Computed values

DFT (PBEsol) run on ordered AlP₀.₅Sb₀.₅ (No. 160), ε_biax = +1.6% in the (0001) plane finished: V/N = 25.2 Å³ per atom
DFT (PBEsol) run on VTa2N3 (P-6m2) finished: V/N = 10.0 Å³ per atom
DFT-LDA run on Bi₂CaMn (No. 129), ε_biax = +2.4% in the (100) plane finished: DOS within ~0.2 eV of EF = 0.294 states/eV per atom, largest local spin magnetic moment μ_spin = 4.168 μ_B; vs experimental value: unstrained Bi2CaMn (P4/nmm): ordered moment 3.68 μB (single crystal, for Mn, 50 K, single-crystal neutron diffraction)
DFT (PBEsol) run on L12 Fe₃Ga (No. 221) finished: magnetic moment per atom = 1.74 μ_B/atom
MEAM (force field) run on rock-salt NTi (No. 225), ε_biax = -1.5% in the (001) plane finished: V/N = 9.3 Å³ per atom; vs experimental value: unstrained NTi (Fm-3m): volume 9.51 Å³/atom (diffraction)
r2SCAN meta-GGA run on Al₅As₃GaP₃ (No. 156), ε_biax = -1% in the (0001) plane finished: unit-cell parameter a = 3.902 angstrom, c = 19.41 angstrom, density = 3.389 g/cm3, mean NN distance = 2.388 angstrom, d_min(Al–first shell) = 2.368 angstrom, maximum first-shell Al–neighbour separation r_max = 2.453 angstrom
DFT (PBEsol) run on zinc-blende FeO (No. 216), in the unit cell of ZnO finished: K0 = 155 GPa; vs experimental value: unstrained FeO (wustite, Fm-3m): bulk modulus 152.3 GPa
DFT (PBE) run on ordered Si₀.₅Ge₀.₅O₂ (No. 113) (remark: without LO-TO splitting) finished: highest-frequency Γ mode without LO–TO splitting = 847 cm^-1
LAK run on cubic GeS (No. 225) (remark: doubtful: it includes the strain energy of another functional's geometry) finished: E_f = -0.07 eV atom⁻¹; vs experimental value: GeS (Pnma): formation enthalpy -69 kJ/mol (298 K)
DFT (PBEsol) run on InAlAsP (Pmm2), -1% biaxial strain in the (001) plane finished: maximum first-shell As–neighbour separation r_max = 2.590 angstrom, εzz (z normal to the (001) plane) = 1.093 %
DFT (PBEsol) run on NbP (No. 187) finished: density = 6.609 g/cm3, mean NN distance = 2.523 angstrom, unit-cell parameter a = 3.290 angstrom, c = 3.321 angstrom, mean distance between the niobium site and the 6 closest atoms = 2.523 angstrom; vs experimental value: NbP (tetragonal, I41md): density 6.5 g/cm³ (298 K)
DFT (PBE) run on Co₄PSn (No. 187), under 16 GPa finished: magnetic moment per atom = 0.00 μ_B/atom
PBE+D3(BJ) run on PdPtSe2 (C2/m) finished: DOS within ~0.2 eV of EF = 0.558 states/eV per atom
DFT (PBE) run on YMn4As12 (Im-3) finished: E_f = -0.28 eV atom⁻¹
DFT (PBE) run on TaNbO5 (I4mm) finished: computed minimum direct band gap = 1.276 eV
DFT (PBEsol) run on FeB-type HfSi, sheared by +4.5% between the [001] and [010] axes finished: mean NN distance = 2.535 angstrom, d_min(Si–first shell) = 2.405 angstrom, maximum first-shell Si–neighbour separation r_max = 2.873 angstrom
SevenNet-0 (machine-learned potential) run on Cu₂In₃ (No. 12) (remark: doubtful: it relaxed to a cell whose proportions differ from the given one's by over 8%) finished: V/N = 20.1 Å³ per atom
rev-vdW-DF2 run on NNb (No. 225), under 7.5 GPa finished: average Fermi velocity = 8.780 10⁵ m/s
DFT (PBEsol) run on ordered Sc₀.₆Ga₀.₂Al₀.₂N (No. 8) finished: static dielectric constant = 52.4
PET-OMat-S (machine-learned potential) run on ordered Sn₀.₅Si₀.₅O₂ (No. 65), uniaxial strain ε = -0.5% along [001] finished: strain energy = 0.265 meV/atom, longitudinal stress in uniaxial tension (+) or compression (−) = -1.688 GPa
SCAN run on BiFe₂O₆Ti (No. 146), under 3 GPa finished: DOS within ~0.2 eV of EF = 0.754 states/eV per atom, spin polarization near EF = -26.75 %, largest local spin magnetic moment μ_spin = 3.847 μ_B
DFT (PBE) run on BiGeSb₃Se₇ (No. 156) (remark: doubtful: it includes the strain energy of another functional's geometry) finished: E_f = -0.30 eV atom⁻¹
PET-OMat-S (machine-learned potential) run on fluorite-type Al₂Au, uniaxial strain ε = +0.8% along [001] finished: lowest ω_opt(Γ) (< 0 if imaginary) = 200.7 cm^-1
DFT (PBEsol) run on S₂Ta, 2D sheet, in-plane strain: +2.4%, biaxial finished: lowest ω_opt(Γ) (< 0 if imaginary) = 214.9 cm^-1